compound  space group  case  theory  remark  computed band gap [eV]  measured
Be3Ni  Immm  -  DFT-r2SCAN  -  0.00  -
In2GeS  I-42d  -  HSE06+D3  -  0.81  -
CoMnP8  C2/c  -  DFT-PBEsol  -  0.00  -
ZnGeTeO6  P312  -  DD-r2SCANH with spin-orbit coupling  -  4.92  -
MgMnV(BO3)2  Pnn2  -  DFT-r2SCAN  -  2.02  -
zinc carbodiimide  R-3m  -  DD-r2SCANH with spin-orbit coupling  -  4.26  ZnCN2 (I-42d): band gap = 4.32 eV (indirect gap)
wurtzite gallium(III) phosphide  P63mc  -  DFT-HSE06  -  2.17  GaP (P63mc): band gap = 2.19 eV (nanostructure, film, 10 K, photoluminescence excitation)
FeY6Sb2  P-62m  -  DFT-r2SCAN  -  0.00  -
Dy5AsSe5  C2/m  -  r2SCAN+rVV10  4f levels left out  0.00  -
Pt3ZnO7  R-3  -  DFT-HSE06  -  3.14  -
bismuth indate  R3c  -  DFT-HSE06  -  4.22  -
indium(III) arsenide  Pa-3  -  r2SCAN+rVV10  -  0.00  InAs (cubic, F-43m): band gap = 0.36 eV (300 K)
Sn2Rh3TiZr2Li3Ge  Imm2  start: r²SCAN  GW (G₀W₀@r2SCAN)  -  1.56  -
pyrite-type silicon dioxide  Pa-3  -  r2SCAN0  -  8.27  SiO2 (phase not stated): band gap = 9.0 eV (300 K)
SrCsAsSe4  P212121  -  DFT-HSE06  -  1.80  -
AlCuSi2As4  I-4  -  an optimally tuned hybrid with spin-orbit coupling  -  1.43  -
MoSc10N11  C2/m  -  DFT-PBEsol  -  0.00  -
MgO  F-43m  -  DFT-HSE06  -  5.27  MgO (Fm-3m): band gap = 7.6 eV
Ga5InN6  P-4m2  -  DFT-HSE06  -  2.26  -
ClF8P  P-1  -  DFT-HSE06  -  5.51  -
AlMg2LiO4  Cmmm  -  DD-r2SCANH  -  9.55  -
Be2ClF7  Cc  -  DFT-HSE06  -  5.81  -
AuPtMgLiSb2  Pmm2  -  r2SCAN+rVV10  -  0.00  -
ordered Ge0.5Si0.5As  R3m  -  DFT-HSE06  -  0.62  -
lutetium(III) iodide  R-3c  -  DFT-HSE06  -  3.58  LuI3 (R-3): band gap = 4.2 eV
Ga2In2AuAg3Te8  P-4  -  DFT-HSE06  -  0.86  -
Hf7Sr2O16  R-3  -  DD-r2SCANH with spin-orbit coupling  -  7.10  -
InTi2C  R-3m  -  DFT-r2SCAN  -  0.00  InTi2C (P63/mmc): band gap = 0 eV (a metal, no gap)
MoPt3Sb12  R-3  -  DFT-HSE06  -  0.00  -
AgNb3  Pm-3n  -  r2SCAN+rVV10  -  0.00  AgNb3 (phase not stated): band gap = 0 eV (a metal, no gap)
SnK2Te3  Cmcm  -  DFT-HSE06  -  0.00  -
InSrBaSbO6  P21  -  DFT-HSE06  -  3.18  -